Computed values

* Sn4S7Te (space group R3m): MACE-MPA-0 (machine-learned potential) volume per atom 25.3 Å3/atom
* TlGaSeTe (space group P3m1): PBE+D3(BJ) volume per atom 30.1 Å3/atom
* MgZnO2 (space group R-3m, rhombohedral), +1% [0001] uniaxial strain: r²SCAN volume per atom 9.6 Å3/atom
* Hf3ZrO8 (space group P-4m2), +1% biaxial strain in the (100) plane: SevenNet-0 (machine-learned potential) volume per atom 11.5 Å3/atom
* Cu3V2Sb4 (space group P63/mmc, hexagonal), -1.5% [1-100] uniaxial strain: SevenNet-0 (machine-learned potential) volume per atom 18.8 Å3/atom
* Pb2FeBiO6 (space group P4/mmm, tetragonal): RPBE volume per atom 14.7 Å3/atom
* YScO3 (space group R-3c, rhombohedral), 4.5 GPa: r²SCAN volume per atom 12.2 Å3/atom
* RbLaTiO4 (space group I4mm): CHGNet 0.3.0 (machine-learned potential) volume per atom 17.2 Å3/atom
* VHfZrNbO8 (space group I-4), at 1.5 GPa: MACE-MPA-0 (machine-learned potential) volume per atom 11.1 Å3/atom
* MgGe2ZrO5 (space group P3m1, trigonal): r2SCAN+rVV10 volume per atom 15.1 Å3/atom
* Ruddlesden-Popper Sr2MoO4, under biaxial strain of +0.8% in the (100) plane: GGA-PBEsol volume per atom 13.9 Å3/atom
* hexagonal diamond Si (space group P63/mmc): GGA-PBE volume per atom 20.5 Å3/atom [measured: Si (Fd-3m): volume = 20.02 Å³/atom (300 K, diffraction)]